Calculated properties

| formula | symmetry | measured | functional | remark | result |
|---|---|---|---|---|---|
| cubic spinel cadmium indate | - | volume 13.75 Å³/atom (diffraction) | r2SCAN | - | volume 13.9 Å³ per atom |
| KAuS | Cmcm | - | DD-RSH-CAM | - | theoretical smallest direct gap 4.099 eV |
| Nb2TaIr | P42/mmc | - | r2SCAN | - | formation energy -0.50 eV per atom |
| ZrMnCoGe | F-43m | - | GAM | without LO-TO splitting | highest zone-center phonon frequency 270 cm⁻¹ |
| SiGe | P-6m2 | - | r2SCAN | - | lowest optical phonon at the zone centre (negative if imaginary) 77.75 cm⁻¹; lattice thermal conductivity across the c axis at 300 K 93.34 W/(m K); mean lattice thermal conductivity at 300 K with a single isotope of each element 100.9 W/(m K) |
| AgAuSn | R-3m | - | PBEsol | - | density of states within about 0.2 eV of the Fermi level 0.298 states/eV per atom; Drude plasma energy (mean over directions) 5.658 eV; Drude plasma energy (in the basal plane) 6.100 eV; Drude plasma energy (along c) 4.649 eV; resistivity times mean free path, ρλ (mean over directions) 14.93 10⁻¹⁶ Ω m²; resistivity times mean free path, ρλ (in the basal plane) 12.88 10⁻¹⁶ Ω m² |
| Cd2Pb2SeTe3 | P3m1 | - | r2SCAN | - | formation energy -0.46 eV per atom |
| PbBeZn2S4 | P3m1 | - | LC-ωPBE | without LO-TO splitting | highest zone-center phonon frequency 547 cm⁻¹ |